DFT results

Crystal & Space group & System & Theory & Remark & Result & measured \\
\hline
YSc$_{4}$InN$_{6}$ & Pm & - & vdW-DF-C09 & - & calculated largest energy gap near the Fermi level 0.486 eV; calculated E$_{LUMO}$ − E$_{HOMO}$ 0.486 eV & - \\
Zn5S2SeTe2 & Cm & I substituting for S (site 1 of 2), 1 in 6 & hybrid DFT (HSE06) & - & calculated largest energy gap near the Fermi level 1.921 eV; calculated E$_{LUMO}$ − E$_{HOMO}$ 0.000 eV & - \\
Ba$_{3}$Ti$_{2}$SnO$_{9}$ & Cmm2 & neutral vacancy on the O sublattice (next to 2 Ti), 30 atoms per supercell & hybrid DFT (HSE06) & - & calculated largest energy gap near the Fermi level 2.562 eV; calculated E$_{LUMO}$ − E$_{HOMO}$ 0.173 eV; total spin magnetic moment of the cell 2 μ_B; maximum spin magnetic moment on a single atom 0.386 μ_B & - \\
Cs$_{2}$Hg$_{3}$Se$_{4}$ & C2/m & neutral Cs interstitial, 36 atoms per supercell & hybrid DFT (HSE06) & - & calculated largest energy gap near the Fermi level 1.110 eV; calculated E$_{LUMO}$ − E$_{HOMO}$ 0.248 eV; total spin magnetic moment of the cell 1 μ_B; maximum spin magnetic moment on a single atom 0.206 μ_B & undoped Cs2Hg3Se4 (Ibam): band gap = 2.1 eV \\
Mg$_{2}$Cd$_{3}$HgTe$_{6}$ & P$\bar{4}$m2 & - & hybrid DFT (HSE06) & - & calculated largest energy gap near the Fermi level 1.561 eV; calculated E$_{LUMO}$ − E$_{HOMO}$ 1.561 eV & - \\
LiScTi$_{2}$O$_{6}$ & Pmc2$_{1}$ & - & hybrid DFT (HSE06) & - & calculated largest energy gap near the Fermi level 4.955 eV; calculated E$_{LUMO}$ − E$_{HOMO}$ 4.955 eV & - \\
In$_{3}$Ga$_{2}$Al$_{2}$As$_{7}$ & P1 & neutral antisite As on the Ga sublattice (site 2 of 2), 28 atoms per supercell & hybrid DFT (HSE06) & - & calculated largest energy gap near the Fermi level 0.465 eV; calculated E$_{LUMO}$ − E$_{HOMO}$ 0.465 eV & - \\
CdZn$_{5}$Se$_{4}$Te$_{2}$ & Cm & - & GW (G0W0 from r2SCAN) & - & calculated largest energy gap near the Fermi level 1.641 eV; calculated E$_{LUMO}$ − E$_{HOMO}$ 1.641 eV & - \\
KFeCr$_{2}$O$_{8}$ & C2/m & neutral vacancy on the Cr sublattice, 36 atoms per supercell & hybrid DFT (HSE06) & not the ground state; doubtful: the cell isn't fully relaxed & calculated largest energy gap near the Fermi level 2.480 eV; calculated E$_{LUMO}$ − E$_{HOMO}$ 2.480 eV; total spin magnetic moment of the cell 13 μ_B; maximum spin magnetic moment on a single atom 4.148 μ_B & - \\
Ga$_{3}$AlN$_{3}$P & Pm & neutral vacancy on the Ga sublattice (site 3 of 3), 32 atoms per supercell & hybrid DFT (HSE06) & - & calculated largest energy gap near the Fermi level 1.354 eV; calculated E$_{LUMO}$ − E$_{HOMO}$ 0.175 eV; total spin magnetic moment of the cell 1 μ_B; maximum spin magnetic moment on a single atom 0.551 μ_B & - \\
cubic CdSe & F$\bar{4}$3m & Ca incorporated on the Cd sublattice, 1-in-16 replacement & DFT (r2SCAN) & - & calculated largest energy gap near the Fermi level 1.195 eV; calculated E$_{LUMO}$ − E$_{HOMO}$ 1.195 eV & undoped CdSe (zincblende, F-43m): band gap = 1.7 eV (300 K) \\
enargite (Cu$_{3}$AsS$_{4}$) & - & Se incorporated on the As sublattice, 1-in-4 replacement & hybrid DFT (HSE06) & doubtful & calculated largest energy gap near the Fermi level 0.919 eV & undoped Cu3AsS4 (Pmn21): band gap = 1.24 eV \\
Ba$_{5}$Bi$_{2}$O$_{2}$ & P4/mmm & Se incorporated on the Bi sublattice (12-fold site), 1-in-8 replacement & DD-r2SCANH & - & calculated largest energy gap near the Fermi level 0.594 eV; maximum spin magnetic moment on a single atom 0.015 μ_B & - \\
LiHg$_{2}$AlSe$_{4}$ & I$\bar{4}$ & Zn incorporated on the Hg sublattice (site 1 of 2), 1-in-10 replacement & r2SCAN-L & - & calculated largest energy gap near the Fermi level 1.269 eV; calculated E$_{LUMO}$ − E$_{HOMO}$ 1.269 eV & - \\
roquesite (CuInS$_{2}$) & - & Ge incorporated on the S sublattice, 1-in-16 replacement & HISS & - & calculated largest energy gap near the Fermi level 0.582 eV; calculated E$_{LUMO}$ − E$_{HOMO}$ 0.582 eV & undoped CuInS2 (I-42d): band gap = 1.55 eV (bulk) \\
α-PbO2 & Pbcn & Y substituting for Pb, 1 in 8 & hybrid DFT (HSE06) & - & calculated largest energy gap near the Fermi level 0.412 eV; calculated E$_{LUMO}$ − E$_{HOMO}$ 0.060 eV; total spin magnetic moment of the cell 1 μ_B; maximum spin magnetic moment on a single atom 0.363 μ_B & undoped PbO2 (β, P42/mnm): optical gap = 1.7 eV \\